{"formula": "BaAu2InSn", "sg": "I-4m2, #119", "xc": "DFT-PBEsol", "min. optical phonon freq. at Γ (imag. as negative) [cm^-1]": 50.38}
{"formula": "Cd2HgZn3S6", "sg": "P3m1, #156", "case": "neutral Li in an interstitial position, 36-atom host supercell, chemical potentials taken from the elemental phases", "xc": "BEEF-vdW", "remark": "doubtful: it includes the strain energy of another functional's geometry", "E_f [eV]": 0.02}
{"formula": "W2MoVS8", "sg": "Imm2", "case": "P substituting for S (site 3 of 4), 1 in 16", "xc": "DFT (LDA)", "remark": "doubtful: it includes the strain energy of another functional's geometry", "energy of substitution [eV]": 1.97}
{"formula": "LiAgAl2Se4", "sg": "I-42m, #121", "case": "neutral Al vacancy, 40-atom host supercell, chemical potentials taken from the elemental phases", "xc": "DFT-HSE06", "remark": "doubtful: it includes the strain energy of another functional's geometry", "E_f [eV]": 5.95}
{"formula": "La3W2N6", "sg": "I4/mmm", "xc": "DFT-PBEsol", "density of electronic states g(E) within roughly 0.4 eV on either side of the Fermi level [states/eV per atom]": 0.359}
{"formula": "Sr2AlNbO6", "sg": "Fm-3m", "case": "Cl substituting for O, 1 in 24", "xc": "DFT-r2SCAN", "mean dopant-site bond length (CN = 2) [Å]": 2.263, "ΔV_atom/V_atom [%]": 3.593}
{"formula": "CeAgAs2", "sg": "P4/nmm", "xc": "DFT-PBEsol", "a [Å]": 4.034, "length of lattice vector c [Å]": 9.972, "mass per unit volume [g/cm3]": 8.144, "mean distance to the closest neighbouring atom [Å]": 2.829, "minimum atomic pair distance r_min [Å]": 2.738, "experiment": "a = 4.085, c = 10.482 Å (Guinier powder XRD)"}
{"formula": "Sc2GaAl2N5", "sg": "R-3m", "case": "In substituting for Ga, 1 in 4", "xc": "DFT-PBEsol", "energy of substitution [eV]": 1.46}
{"formula": "Cd5OS4", "sg": "I-4m2, #119", "xc": "DFT-r2SCAN", "formation energy [eV/atom]": -0.87}
{"formula": "BaCaCuBiO5", "sg": "P4mm, #99", "case": "substitutional Cl impurity at the O site (4-fold site), substitution level 1/20", "xc": "r2SCAN+D3(BJ)-ATM", "density of electronic states g(E) within roughly 0.4 eV on either side of the Fermi level [states/eV per atom]": 0.153, "spin polarisation of the electronic states near the Fermi level [%]": -14.46, "largest atomic spin magnetic moment [μ_B]": 0.471}
{"formula": "Hf5ZrSe8", "sg": "P1, #1", "xc": "DFT-r2SCAN", "mean atomic volume [Å³ per atom]": 22.0}
{"formula": "Mg2Zn3STe4(11-20) surface", "sg": "R3m, #160", "case": "6.4 Å thick film", "xc": "DFT-r2SCAN", "CBM depth below vacuum [eV]": 3.31}
{"formula": "Rb2H2SeO2Cl4", "sg": "Cmc21", "case": "S substituting for O (3-fold site), 1 in 8", "xc": "DFT-r2SCAN", "energy of substitution [eV]": 1.96}
{"formula": "YScB4", "sg": "P6/mmm", "case": "Hf substituting for Y, 1 in 9", "xc": "r2SCAN+rVV10", "density of electronic states g(E) within roughly 0.4 eV on either side of the Fermi level [states/eV per atom]": 0.279}
{"formula": "Cu2GaAsSe4", "sg": "I-42m", "case": "(100) surface, 8.5 Å film", "xc": "BEEF-vdW", "vacuum work function [eV]": 4.91}
{"formula": "BaCaNi4Ge2", "sg": "P-6m2", "case": "Mn substituting for Ni (6-fold site), 1 in 16", "xc": "DFT-r2SCAN", "density of electronic states g(E) within roughly 0.4 eV on either side of the Fermi level [states/eV per atom]": 0.587, "spin polarisation of the electronic states near the Fermi level [%]": -2.34, "total magnetic moment per cell [μ_B]": 4.902, "largest atomic spin magnetic moment [μ_B]": 3.785}
{"formula": "MgHg3S3Se(11-20) surface", "sg": "R3m, #160", "case": "10.4 Å thick film", "xc": "HISS+SOC", "CBM depth below vacuum [eV]": 4.45}
{"formula": "Ti2Si2MoC5", "sg": "P3m1, #156", "case": "substitutional Pt impurity at the Ti site (site 1 of 2), substitution level 1/8", "xc": "DFT-PBEsol", "density of electronic states g(E) within roughly 0.4 eV on either side of the Fermi level [states/eV per atom]": 0.264}
{"formula": "Mg3Y3PtCuZn", "sg": "P3, #143", "xc": "DFT-r2SCAN", "density of electronic states g(E) within roughly 0.4 eV on either side of the Fermi level [states/eV per atom]": 0.736}
{"formula": "fluorite-type CoSi2", "sg": "Fm-3m", "case": "Sn substituting for Co, 1 in 8", "xc": "DFT-r2SCAN", "energy of substitution [eV]": 4.14}
{"formula": "KTaO3 (potassium tantalate)", "sg": "R-3, #148", "case": "(11-20) facet, 10.9 Å thick film", "xc": "DFT-HSE06", "surface formation energy [J/m2]": 0.51}
{"formula": "Cr2GaC", "sg": "R-3m", "case": "(11-20) surface, 8.5 Å film", "xc": "DFT-PBEsol", "vacuum work function [eV]": 4.10}
{"formula": "Pt16Au2Ag9", "sg": "Cm, #8", "case": "mid pair", "xc": "HISS", "density of electronic states g(E) within roughly 0.4 eV on either side of the Fermi level [states/eV per atom]": 0.475}
{"formula": "MgCdHg2Te4", "sg": "R3m", "case": "Al substituting for Cd, 1 in 4", "xc": "DFT-HSE06", "calculated widest DOS gap near the Fermi level E_F [eV]": 0.511, "calculated HOMO-LUMO gap [eV]": 0.000}